Simulation summary

When CoGa3 (P42/mnm) is measured, the volume is 15.64 Å³/atom (diffraction). Calculations on CoGa3 (P42/mnm) with BEEF-vdW yield a mean atomic volume of 16.3 Å³ per atom. In experiments on FeSO4 (Pnma), the volume is 11.81 Å³/atom (293 K, diffraction). With optB86b-vdW, we obtain for FeSO4 (Pnma) a mean atomic volume of 11.8 Å³ per atom. Experiment gives Pd2Ga (Pnma) a volume of 14.43 Å³/atom (295 K, diffraction). With HSEsol, we obtain for Pd2Ga (Pnma) a mean atomic volume of 14.2 Å³ per atom. Experiment gives Tl2SeO4 (Pnma) a volume of 18.91 Å³/atom (diffraction). Calculations on beta-K2SO4-type thallium(I) selenate with optB86b-vdW yield a mean atomic volume of 18.7 Å³ per atom. When HoIr2 (Fd-3m) is measured, the volume is 17.51 Å³/atom (diffraction). Calculations on HoIr2 (Fd-3m) with hybrid DFT (HSE06) yield a mean atomic volume of 17.5 Å³ per atom. Experiment gives TlAgSe2 (P-31m) a volume of 28.01 Å³/atom (diffraction). Calculations on TlAgSe2 (P-31m) with r2SCAN+rVV10 yield a mean atomic volume of 27.6 Å³ per atom. Experiment gives HoRh (Pm-3m) a volume of 19.26 Å³/atom (diffraction). With r2SCAN+D3, we obtain for HoRh (Pm-3m) a mean atomic volume of 19.0 Å³ per atom. As measured, SbF3 (Ama2) has a volume of 16.76 Å³/atom (diffraction). Calculations on antimony(III) fluoride (SbF3) (Ama2) with AM05 yield a mean atomic volume of 18.2 Å³ per atom. Measurements on KBr (Fm-3m) find a volume of 35.69 Å³/atom (diffraction). With rev-vdW-DF2, we obtain for rock-salt potassium bromide (Fm-3m) a mean atomic volume of 35.4 Å³ per atom. In experiments on S (R-3), the volume is 24.10 Å³/atom (diffraction). Calculations on rhombohedral sulphur (R-3) with RPBE (remark: it relaxed far from the starting structure) yield a mean atomic volume of 47.1 Å³ per atom. When Mg2SiO4 (Pnma) is measured, the volume is 10.33 Å³/atom (298 K, diffraction). With PBE0, we obtain for forsterite (dimagnesium silicate) (Pnma) a mean atomic volume of 10.3 Å³ per atom. Measurements on TiPd3 (Pm-3m) find a volume of 13.94 Å³/atom (diffraction). With vdW-DF2, we obtain for D024 TiPd3 (P63/mmc) a mean atomic volume of 16.4 Å³ per atom. As measured, Ba2In2Se5 (Pbca) has a volume of 30.57 Å³/atom (diffraction). Calculations on Ba2In2Se5 (Pbca) with revPBE+D3 yield a mean atomic volume of 30.0 Å³ per atom. As measured, RhSn2 (I4/mcm) has a volume of 19.37 Å³/atom (diffraction). Calculations on RhSn2 (I4/mcm) with r2SCANh yield a mean atomic volume of 19.4 Å³ per atom. Calculations on perovskite potassium trifluoronickelate (Pm-3m) with revPBE yield a mean atomic volume of 14.0 Å³ per atom. Calculations on 2H-tin(IV) sulfide (P-3m1) with PET-OMATPES (a learned potential that was trained on r2SCAN), at its own relaxed structure and not DFT's yield a mean atomic volume of 24.4 Å³ per atom. As measured, Th2Se5 (Pbcn) has a volume of 24.07 Å³/atom (diffraction). With revTPSS, we obtain for Th2Se5 (Pbcn) a mean atomic volume of 24.2 Å³ per atom. In the lab, BiSbO4 (C2/c) shows a volume of 12.86 Å³/atom (293 K, diffraction). With optB86b-vdW, we obtain for kyawthuite (bismuth antimonate) a mean atomic volume of 13.2 Å³ per atom. In experiments on Cd2GeO4 (Pnma), the volume is 13.54 Å³/atom (diffraction). With DFT (LDA), we obtain for olivine-type Cd2GeO4 (Pnma) a mean atomic volume of 13.2 Å³ per atom. As measured, Li2Pd3B (P4332) has a volume of 12.83 Å³/atom (diffraction). Calculations on Li2Pd3B (P4332) with r2SCANh yield a mean atomic volume of 12.9 Å³ per atom. As measured, GdAgGe (P-62m) has a volume of 20.92 Å³/atom (diffraction). With r2SCAN0, we obtain for GdAgGe (P-62m) a mean atomic volume of 21.1 Å³ per atom. Experiment gives CuMnO2 (C2/m) a volume of 11.38 Å³/atom (diffraction). With revPBE+D3, we obtain for CuMnO2 (C2/m) a mean atomic volume of 11.4 Å³ per atom. Calculations on Heusler Pd2TiSn (Fm-3m) with BEEF-vdW yield a mean atomic volume of 17.2 Å³ per atom. Experimentally, HfNiSn (F-43m) has a volume of 18.76 Å³/atom (diffraction). With revPBE+D3, we obtain for half-Heusler hafnium nickel stannide a mean atomic volume of 18.4 Å³ per atom. As measured, U3Si (I4/mcm) has a volume of 19.77 Å³/atom (diffraction). With DFT (LDA), we obtain for tetragonal triuranium silicide a mean atomic volume of 18.1 Å³ per atom. In the lab, SrC2 (I4/mmm) shows a volume of 19.09 Å³/atom (diffraction). Calculations on tetragonal SrC2 (I4/mmm) with PBE0 yield a mean atomic volume of 19.1 Å³ per atom. When ZrCl4 (P2/c) is measured, the volume is 27.82 Å³/atom (diffraction). With rev-vdW-DF2, we obtain for zirconium(IV) chloride (ZrCl4) (P2/c) a mean atomic volume of 27.5 Å³ per atom. Experimentally, RbTiO(PO4) (Pna21) has a volume of 14.00 Å³/atom (diffraction). Calculations on RTP (RTP) with HSEsol yield a mean atomic volume of 13.6 Å³ per atom. With optB88-vdW, we obtain for rock-salt calcium monoselenide (Fm-3m) a mean atomic volume of 25.9 Å³ per atom. As measured, AlTi4N3 (P63/mmc) has a volume of 11.33 Å³/atom (diffraction). Calculations on AlTi4N3 (P63/mmc) with HSE06+D3 yield a mean atomic volume of 10.7 Å³ per atom. Measurements on LiB3O5 (Pna21) find a volume of 9.06 Å³/atom (298 K, diffraction). With vdW-DF-cx, we obtain for LBO (LBO) a mean atomic volume of 9.0 Å³ per atom. When HfMo2 (Fd-3m) is measured, the volume is 17.90 Å³/atom (diffraction). Calculations on cubic Laves phase HfMo2 with r2SCAN0 yield a mean atomic volume of 17.7 Å³ per atom.